How well do first-principles methods describe PrBS3 (Pna21)?

### Volume
| source | value | notes |
|---|---|---|
| DFT-r2SCAN | 20.82 Å³/atom | calculated |
| DFT-PBE | 21 Å³/atom | calculated |
| measured | 20.19 Å³/atom | 298 K, diffraction |
| measured | 20.15 Å³/atom | 295 K, diffraction |